Simulation summary

| formula | method | result | lab value |
|---|---|---|---|
| sperrylite (platinum diarsenide) | r2SCAN0 | calculated minimum direct band gap 2.25 eV | - |
| bixbyite-type thulium sesquisulfide | LDA | atomic volume 22.9 A^3/atom | volume 24.35 Å³/atom (diffraction) |